Simulation summary

| crystal | symmetry | case | lab value | functional | remark | result |
|---|---|---|---|---|---|---|
| MgO | Fm-3m | +1.5% biaxial strain in the (111) plane | unstrained MgO (Fm-3m): static permittivity 9.65 (298 K, dielectric measurement) | DFT (PBEsol) | - | low-frequency dielectric constant 10.8 |
| NbMoSe2Te2 | P-6m2 | at 3 GPa | - | PBE+D3(BJ) | doubtful: the average over energy may be far from the value at the Fermi level itself, and can even change the other way | mean density of states in a window of roughly ±0.2 eV centred on EF 0.816 states/eV per atom |
| trigonal YGaInN₃ | P3m1, no. 156 | keeping the YScInN₃ lattice | - | DFT (PBEsol) | - | average distance from each atom to its closest neighbor 2.301 Å; mean Ga-site bond distance (CN = 6) 2.253 Å |
| tetragonal HfVO₄ | P-4m2, no. 115 | - | - | PBEsol+U | - | maximum atom-resolved spin moment 1.083 Bohr magnetons |
| ScIn2AlO6 | R3 | - | - | DFT (PBEsol) | - | calculated E_gap 2.81 eV |
| alpha-zirconium | - | ε_biax = +3% in the (10-10) plane | - | r2SCAN meta-GGA | - | minimum optical phonon frequency ω_min at the Γ point (imaginary modes negative) 84.12 cm^-1 |
| tetragonal MgCdTe₂ | P-4m2, no. 115 | -2.4% strain along [001], no Poisson relaxation | - | PET-OMat-S (machine-learned potential) | without LO-TO splitting | top zone-centre optical mode 251 cm^-1 |
| Ga5ScN6 | R3 | on the lattice of Ga5AlN6 | - | DFT (PBEsol) | - | calculated E_gap 2.61 eV |
| orthorhombic CrTaO₄ (chromium tantalate) | Pmn2₁, no. 31 | antiferromagnetic order between adjacent (001) planes | CrTaO4 (alloy, P42/mnm): band gap 2.82 eV (UV-vis diffuse reflectance) | r2SCANh | - | calculated E_gap 1.99 eV |
| hexagonal NbMoN₂ | P-6m2, no. 187 | pressure: 2.5 GPa | - | r2SCAN meta-GGA | - | lattice parameter a 2.908 Å; cell length c 11.28 Å; volumetric mass density 8.714 g/cm3; average distance from each atom to its closest neighbor 2.187 Å; shortest Mo nearest-neighbour distance 2.170 Å; longest Mo–neighbour distance in the first coordination sphere 2.173 Å |
| cubic RuAl (ruthenium aluminide) | P2₁3, no. 198 | - | RuAl (CsCl type (B2), Pm-3m): density 7.87 g/cm³ (theoretical density) | DFT-LDA | - | lattice parameter a 4.754 Å; volumetric mass density 7.916 g/cm3; average distance from each atom to its closest neighbor 2.432 Å; minimum pair distance r_min around Ru sites 2.432 Å |
| rhombohedral AlBN₂ | R3m, no. 160 | pressure: 5 GPa | - | DFT (PBEsol) | - | lattice parameter a 2.827 Å; cell length c 13.94 Å; volumetric mass density 3.398 g/cm3; average distance from each atom to its closest neighbor 1.633 Å; shortest N nearest-neighbour distance 1.513 Å; longest N–neighbour distance in the first coordination sphere 1.869 Å |
| tetragonal Sr₂CuWO₆ (strontium copper tungstate) | I4/m, no. 87 | under uniaxial strain of +1.5% in the [100] direction | - | DFT (PBE) | - | net magnetic moment μ 0.10 μB per atom |
| Ba2CuMnF9 | P21 | - | - | PBE+U | - | formation energy -3.24 eV per atom |
| rock salt lanthanum arsenide | Fm-3m, no. 225 | - | - | PBEsol+SOC | doubtful | mean density of states in a window of roughly ±0.2 eV centred on EF 0.115 states/eV per atom |
| In4P3As | I-42m | - | - | PBE0 | - | calculated E_gap 1.75 eV |